Task: estimate the r²SCAN result for β-silicon nitride.
Answer: average volume per atom 10.4 Å³ per atom
When it is measured, the volume is 10.39 Å³/atom (200 K, diffraction).

Task: estimate the PBE result for Gd3Mg4Ag2 (space group P-6).
Answer: net magnetization 2.55 μB/atom

Q: What does PBE give for BaAu2 (space group Pnma)?
A: The average volume per atom is 31.6 Å³ per atom.
Measurements on BaAu2 (P6/mmm) find a volume of 27.44 Å³/atom (diffraction).

Task: estimate the PBE result for calcium neptunate (space group R-3m).
Answer: average volume per atom 12.8 Å³ per atom

Task: estimate the PBE result for sodium tetrachloroberyllate (space group Fd-3m).
Answer: heat of formation -1.64 eV/atom
Measurements on Na2BeCl4 (phase not stated) find a formation enthalpy of -1324.2 kJ/mol, or -1.9606 eV/atom (298 K).

Q: What does r²SCAN give for NaPb2PdF11 (space group P1)?
A: The heat of formation is -2.10 eV/atom.

Q: What does r²SCAN give for K2BiCl6 (space group P2_1/c) (NM calculation)?
A: The crystallographic density Dx is 3.06 g/cm^3, the crystal binding energy relative to isolated atoms is 2.83 eV/atom and the total density of states (TDOS) at EF is 0.76 per eV per atom.

Q: What does r²SCAN give for La3Ce4Th4 (space group I4/mmm)?
A: The shear modulus is 28.1 GPa and the E is 67.6 GPa.

Task: estimate the r²SCAN result for Tc3P (space group I-4).
Answer: average volume per atom 13.5 Å³ per atom

Q: What does r²SCANh give for Ba2PbTiO6 (space group Fm-3m)?
A: The theoretical smallest direct band-gap energy Eg,dir is 2.91 eV, the crystallographic density Dx is 7.43 g/cm^3 and the decomposition energy (negative if stable) is 3 meV/atom.

Q: What does r²SCAN give for La2ScP2 (space group P4/nmm)?
A: The heat of formation is -1.42 eV/atom.

Q: What does HSE06 give for sodium zinc antimonide (space group P4/nmm)?
A: The net magnetization is 0.00 μB/atom.